tetragonal Ca4P2O (I4/mmm)
functional: PBEsol
average electron effective mass: 0.28 m_0

tetragonal HfZrO4 (P-4m2)
functional: PBE
average electron effective mass: 0.85 m_0

cubic HfO2 (Fm-3m)
functional: PBEsol
average electron effective mass: 0.81 m_0

rhombohedral Al2AsP (R3m), periodic 1/1 multilayer
functional: LDA
average electron effective mass: 0.31 m_0

tetragonal Hf2ZrTiO8 (P-4m2), periodic 2/2 multilayer
functional: PBE
average electron effective mass: 1.17 m_0

monoclinic GaAlAsP (Pm), periodic 3/3 multilayer
functional: GLLB-SC
average electron effective mass: 0.14 m_0

monoclinic GaAlSbAs (Cm), periodic 2/2 multilayer
functional: PBEsol
remark: doubtful
average electron effective mass: 0.06 m_0

tetragonal SrS2 (I4/mmm)
functional: r²SCAN
average electron effective mass: 1.09 m_0

monoclinic InGaSeS (Pm), periodic 1/1 multilayer
functional: PBEsol
average electron effective mass: 0.30 m_0

triclinic Mg2Zn2S2SeTe (P1), periodic 2/2 multilayer
functional: PBE
average electron effective mass: 0.18 m_0

cubic BaSrHf2O6 (Fm-3m)
functional: MS2
average electron effective mass: 0.47 m_0

SrTiO3 (P4mm)
functional: mBJ
average electron effective mass: 0.83 m_0
experimental value: SrTiO3 (Pm-3m): electron mass = 1.8 mₑ (roughly, a density-of-states mass, at light doping, below 9 K, from the electronic specific heat, on Nb-doped single crystals)